We ran PET-OMAD-S (machine-learned potential) on tetragonal Ga4Al4PNSb6 (No. 121) and found that its average volume per atom is 24.8 Å³/atom.
When hexagonal ordered W0.5Mo0.5S2 (No. 187) is calculated with optB88-vdW, the average volume per atom is 18.3 Å³/atom.
We ran PET-OMAD-S (machine-learned potential) on beta-Ga2O3 and found that its average volume per atom is 10.6 Å³/atom. As measured, it has a volume of 10.44 Å³/atom (273 K, diffraction).
When 1T-NiTe2 (No. 164) is calculated with DFT-PBE, the average volume per atom is 23.2 Å³/atom. When it is measured, the volume is 22.94 Å³/atom (diffraction).
When CdZnS2 (R3m) is calculated with MACE-MPA-0 (machine-learned potential), the average volume per atom is 23.1 Å³/atom.
We ran MACE-MPA-0 (machine-learned potential) on rh-In2O3 and found that its average volume per atom is 13.2 Å³/atom. When it is measured, the volume is 12.61 Å³/atom (diffraction).
We ran DFT-PBEsol on rhombohedral ordered PbS0.2Se0.4Te0.4 (No. 160) and found that its average volume per atom is 29.7 Å³/atom.
When monoclinic In6SbAs4P (No. 8) is calculated with GFN1-xTB (tight binding), the average volume per atom is 28.7 Å³/atom.